Compound	Space group	Case	Functional	Remark	Atomic volume [A^3/atom]	measured
TaVCo6	Cmmm	-	DFT-PBEsol	-	11.2	-
tungsten (W)	P6/mmm	-	hybrid DFT (HSE06)	-	16.2	W (Im-3m): volume 15.85 Å³/atom (298 K, diffraction)
TaNbPd	P4/nmm	-	DFT (LDA)	-	16.2	-
BaSr3O4	Cmmm	-	DFT (r2SCAN)	-	18.2	-
calcium pyrophosphate (Ca2P2O7)	C2/m	-	HISS	-	13.0	Ca2P2O7 (P41): volume 12.27 Å³/atom (diffraction)
NaZr2BiTe2	R-3m	-	DFT (LDA)	-	26.6	-
ScCuSe2	P-3m1	-	DFT-PBEsol	-	18.5	-
KMgBiCl6	P312	-	DFT-PBEsol	-	30.0	-
CuAuIn2	P4/mmm	P = 10 GPa	DFT-PBEsol	-	16.9	-
Be3ZnSe4	P-43m	P = 7.5 GPa	optB88-vdW	-	17.3	-
ScRuCoP2	I-4m2	-	PET-OMat-S (machine-learned potential)	-	13.9	-
YIn3	I4/mmm	-	mBEEF	-	25.0	YIn3 (Pm-3m): volume 24.33 Å³/atom (diffraction)
LuScCu2O2Te2	P4mm	-	MACE-MPA-0 (machine-learned potential)	-	17.8	-
CaPtSi2	P6_3/mmc	-	DFT (r2SCAN)	-	18.7	-
Al4PAs3	R3m	(0001) in-plane biaxial strain of -1%	DFT (r2SCAN)	-	21.9	-
Mg3S2Se	R3m	-	DFT-PBEsol	-	23.7	-
Ba2Sb	I4/mmm	ε_[110] = -1%, uniaxial	PET-OMat-S (machine-learned potential)	-	44.1	-
theta-alumina	-	(001) in-plane biaxial strain of -2%	rigid-ion Morse (force field)	-	8.7	unstrained Al2O3 (C2/m): volume 9.37 Å³/atom (diffraction)
SrCaCdAsSb	Cmc21	-2% uniaxial strain along [100]	hybrid DFT (HSE06)	-	29.5	-
CdI2-type GeI2	P-3m1	-0.75% biaxial strain in the (0001) plane	rVV10	-	36.1	unstrained GeI2 (P-6m2): volume 32.94 Å³/atom (diffraction)
KIF2	P6_3/mmc	-	hybrid DFT (HSE06)	-	26.7	-
NaCl-type tin monosulfide	-	-	PET-MAD-S 1.6 (machine-learned potential)	-	24.7	volume 24.39 Å³/atom (diffraction)
CaPdGa2Ge	I4mm	-	DFT-PBEsol	-	18.8	-
Ti2InN	R3m	-	DFT-PBEsol	-	14.0	-
Ga5P3Sb2	R3m	ε_[11-20] = -0.8%, uniaxial	DFT-PBEsol	-	23.2	-
ScPt2Ga	P6_3/mmc	-	optB88-vdW	-	17.4	-
GeSi3	P-4m2	ε_[100] = +0.8%, uniaxial	PET-MAD-S 1.6 (machine-learned potential)	-	20.8	-
fluorine (F)	P6_3/m	P = 4 GPa	HSE06+D3	doubtful: two programs disagree under rVV10	12.8	-
HfTiS2Se2	P1	-	r2SCAN+D3(BJ)	-	22.2	-
Nb2Ta3	C2/m	-	hybrid DFT (HSE06)	-	18.0	-
cupric oxide (CuO)	P4_2/mmc	ε_[100] = -2.4%, uniaxial	DFT (r2SCAN)	-	10.6	unstrained CuO (C2/c): volume 10.13 Å³/atom (diffraction)
vanadium diselenide (VSe2)	R3m	P = 3 GPa	HSE06+D3(BJ)	-	17.8	-